Computed values

We ran WC on LiGeP2 (I-42d) and found that its volume is 20.5 Å³ per atom.
When Cd$_5$HgS$_2$Te$_4$ (P3m1) is calculated with PBEsol, the volume is 30.9 Å³ per atom.
When Cd$_2$Zn$_4$SeS$_5$ (P1) (uniaxially strained by +2% along [001]) is calculated with PBEsol, the volume is 21.5 Å³ per atom.
We ran LDA on TaMo2 (Fd-3m) and found that its volume is 16.4 Å³ per atom.
We ran HSE03 on Pb$_2$GeSn (P3m1) ((0001) biaxial strain, ε = -1.6%) and found that its volume is 34.4 Å³ per atom.
When SrZn2F6 (P-31m) is calculated with HSE06, the volume is 14.4 Å³ per atom.
We ran PBEsol on ZrZnSi (P-6m2) and found that its volume is 16.2 Å³ per atom.
When Ca2MgSe3 (P-3m1) is calculated with vdW-DF3-opt2, the volume is 23.9 Å³ per atom.
When CdI2-type zirconium(IV) telluride (uniaxially strained by +2% along [11-20]) is calculated with rVV10, the volume is 31.7 Å³ per atom.
When HfTiTe4 (P2/m) (at 1.5 GPa) is calculated with LDA, the volume is 25.3 Å³ per atom.
We ran r2SCAN+D3(BJ)-ATM on dibarium silicate (P2$_1$/m) and found that its volume is 17.3 Å³ per atom. Measurements on Ba2SiO4 (Pnma) find a volume of 15.84 Å³/atom (diffraction).
When Tl$_2$HfZrS$_4$Cl$_2$ (Pm) is calculated with PET-OMat-S (machine-learned potential), the volume is 27.5 Å³ per atom.
We ran LDA on Y2LiSi2 (P4/mbm) and found that its volume is 20.3 Å³ per atom.
When La$_2$Rh$_4$NiPdB$_2$ (I4/mmm) is calculated with HISS, the volume is 15.1 Å³ per atom.
When Pd$_2$CuAl (Cmmm) is calculated with PET-OMat-S (machine-learned potential), the volume is 14.0 Å³ per atom.
We ran PBEsol on InGa2BAs4 (R3m) (-0.8% biaxial strain in the (0001) plane) and found that its volume is 21.4 Å³ per atom.